According to an optimally tuned hybrid, AlN9 (R-3, No. 148) has a calculated band gap of 6.9 eV.

According to HSE, NaSe (P6_3/mmc, No. 194) has a calculated band gap of 1.5 eV.

According to an optimally tuned hybrid with spin-orbit coupling, LaSrNI2 (C2/m, No. 12) has a calculated band gap of 3.3 eV.

At the HSE level, Ta8CdSr3O24 (Pm, No. 6) shows a calculated band gap of 4.9 eV.

According to HSE, AlCuCl4 (I-4, No. 82) has a calculated band gap of 4.7 eV. In experiments on AlCuCl4 (P-42c), the optical gap is 4.3 eV (powder, diffuse reflectance edge).

At the HSE level, Al2HgS4 (Fd-3m, No. 227) shows a calculated band gap of 2.4 eV.

At the r2SCANh level, CdCaB2O5 (P2_1/c, No. 14) shows a calculated band gap of 4.8 eV.

According to HSE, tetragonal Na3SbS4 (P-42_1c, No. 114) has a calculated band gap of 3.2 eV.

According to r²SCAN, Sn3Zr5S (P6_3/mcm, No. 193) has a calculated band gap of 0.0 eV.

At the HSE level, Rb6AlSb3 (P21/m) shows a calculated band gap of 0.9 eV.

At the HSE level, Ag2BaSnS4 (I222) shows a calculated band gap of 1.4 eV. Experiment gives it an optical gap of 1.77 eV (at room temperature, by diffuse reflectance, on a polycrystalline sample).

According to HSEsol, Cu2TlBr3 (Cmcm, No. 63) has a calculated band gap of 3.1 eV.

According to HSE, Te2SO7 (Pmn2_1, No. 31) has a calculated band gap of 5.0 eV.

At the r²SCAN level, GaIn4AuNi2 (R-3m, No. 166) shows a calculated band gap of 0.0 eV.

At the r²SCAN level, CsIO4 (P4/nbm, No. 125) shows a calculated band gap of 3.1 eV.

At the r2SCAN+U level, Cr2LaBaO6 (P4/mmm, No. 123) shows a calculated band gap of 0.2 eV.

At the r²SCAN level, NpNi2Si2 (I4/mmm) shows a calculated band gap of 0.0 eV.

According to HSE, Tl3InTe4 (I-42m) has a calculated band gap of 0.6 eV.

According to r2SCAN+U, Co2KO3 (P2_1, No. 4) has a calculated band gap of 1.3 eV.

At the HSE level, Cu2MgTiO4 (C2/m) shows a calculated band gap of 2.1 eV.

According to HSE, Ca2SiB2O7 (P2_1, No. 4) has a calculated band gap of 7.3 eV.

At the r2SCANh level, Ti2Ba3Li4N6 (C2/m, No. 12) shows a calculated band gap of 2.2 eV.

At the r²SCAN level, L10 PdNi shows a calculated band gap of 0.0 eV.

At the HSE level, SrGe2O5 (P-1, No. 2) shows a calculated band gap of 4.3 eV.

According to GGA-PBE, CoUAs2 (P4/nmm, No. 129) has a calculated band gap of 0.0 eV.

At the HSE level, AuF2 (C2/m, No. 12) shows a calculated band gap of 2.0 eV.

According to r2SCANh, LiMgP (Pnma) has a calculated band gap of 2.4 eV. In experiments on LiMgP (cubic MgAgAs type (C1b, half-Heusler), F-43m), the band gap is 2.3 eV (powder, 300 K, UV-Vis diffuse reflectance).

According to r²SCAN, Gd2MgPd2 (P4/mbm) has a calculated band gap of 0.0 eV.

At the r2SCAN+D4 level, AgLiTe2F10 (P2/c, No. 13) shows a calculated band gap of 4.0 eV.

According to r²SCAN, Na2MnH2O (Cc) has a calculated band gap of 2.3 eV.

At the HSE level, AgSbSBr2 (Cmcm, No. 63) shows a calculated band gap of 1.2 eV.

According to HSE06 with spin-orbit coupling, MgCdS2 (F-43m) has a calculated band gap of 3.0 eV.